Computed values

* gray Se, -1% equibiaxial strain in (101̄0): r²SCAN+D3(BJ) (remark: without LO-TO splitting) top optical phonon 236 cm⁻¹ [observed: unstrained Se (trigonal, P3121): highest zone-centre phonon 233 cm⁻¹ (vibrational spectroscopy)]
* Cs₂PtCl₂Br₂ (Pmm2): HSE volume 41 Å³ per atom
* CoNi2Ga (P4/mmm), -3% uniaxial strain along [001], other dimensions held: r²SCAN lowest optical phonon at the zone centre (negative if imaginary) 190.1 cm⁻¹
* TaAu₂ (P6/mmm): PBEsol+SOC elastic Debye temperature 256.6 K
* Ta₂AgAl (I4/mmm): SCAN calculated band gap 0.0 eV
* Zn₆HgSe₃Te₄ (R3m): Stillinger-Weber (force field) bulk modulus 66 GPa
* In2SeS (Cm), +2% uniaxial strain along [010]: MACE-MPA-0+D3(BJ) (machine-learned potential) energy relative to the unstrained cell 1.696 meV/atom, uniaxial stress, positive in tension 1.086 GPa
* TiNb₅ (Cmmm): HSE elastic Debye temperature 287.2 K